First-principles data

Task: estimate the r2SCAN result for RbLaF4 (I41/amd).
Answer: mean atomic volume 18 Å^3/atom
In the lab, RbLaF4 (Pnma) shows a volume of 16.84 Å³/atom (295 K, diffraction).

Q: What does r2SCAN give for OZr3 (Cmmm)?
A: The mean atomic volume is 18 Å^3/atom.
Measurements on OZr3 (R-3c) find a volume of 17.83 Å³/atom (diffraction).

Q: What does r2SCAN+U give for Fe4Li2MoO8 (C2/m)?
A: The mean atomic volume is 10 Å^3/atom.

Q: What does r2SCAN give for BBa2O6Ru (R-3m)?
A: The mean atomic volume is 14 Å^3/atom.

Task: estimate the r2SCAN result for FeV (P4/nmm).
Answer: mean atomic volume 13 Å^3/atom
In the lab, FeV (Pm-3m) shows a volume of 12.32 Å³/atom (diffraction).

Task: estimate the r2SCAN result for hexagonal FeInO3 (P63/mmc).
Answer: mean atomic volume 12 Å^3/atom
Measurements on FeInO3 (P63/mmc) find a volume of 11.67 Å³/atom (296 K, diffraction).

Q: What does r2SCAN+rVV10 give for Ac2NiO6Pd (R-3)?
A: The mean atomic volume is 13 Å^3/atom.

Task: estimate the r2SCAN result for AgCs2Sb (Cmcm).
Answer: mean atomic volume 43 Å^3/atom